{"compound": "Hg5SSe2Te2", "space_group": "Imm2", "system": "on the lattice of Cd5SSe2Te2", "method": "PBE0", "remark": "doubtful: the k-points may have missed a band edge, or a crossing of bands", "calculated band gap [eV]": 0.22}
{"compound": "hexagonal GeSb2Te4", "space_group": "R-3m", "method": "B3LYP", "calculated band gap [eV]": 1.02}
{"compound": "LaLuAl₂O₆", "space_group": "I4̄2m", "method": "HSE06@PBE", "calculated band gap [eV]": 5.62}
{"compound": "InGaAl2N4", "space_group": "P-42m", "system": "+6.75% shear strain between [110] and [001]", "method": "DFT (PBE)", "calculated band gap [eV]": 1.82}
{"compound": "marcasite-type RuSb2", "space_group": "Pnnm", "experiment": "band gap 0.3 eV (powder, 300 K, thermal activation of conductivity)", "method": "r2SCAN0", "calculated band gap [eV]": 1.39}
{"compound": "HfWTe₈", "space_group": "P422", "system": "-2.25% biaxial strain in the (001) plane", "method": "r2SCAN meta-GGA", "calculated band gap [eV]": 0.00}
{"compound": "HgZnSeTe", "space_group": "R3m", "system": "+1.2% biaxial strain in the (0001) plane", "method": "r2SCAN0+D4", "calculated band gap [eV]": 1.25}
{"compound": "SnPb₂CGe₂", "space_group": "I4̄m2", "method": "r2SCAN+rVV10", "calculated band gap [eV]": 0.00}
{"compound": "GaAlN₂", "space_group": "P4/mmm", "method": "GW (G0W0@PBE)", "calculated band gap [eV]": 1.97}
{"compound": "Si2GeSn", "space_group": "Pmm2", "system": "+3% uniaxial strain along [001]", "method": "revTPSS", "calculated band gap [eV]": 0.00}
{"compound": "PbSnO3", "space_group": "P4mm", "experiment": "PbSnO3 (Fd-3m): band gap 2.8 eV (powder, UV-vis diffuse reflectance)", "method": "B3LYP", "calculated band gap [eV]": 2.71}
{"compound": "3C-silicon carbide", "experiment": "band gap 2.36 eV (3C, 298 K)", "method": "DFT (PBE)", "calculated band gap [eV]": 1.37}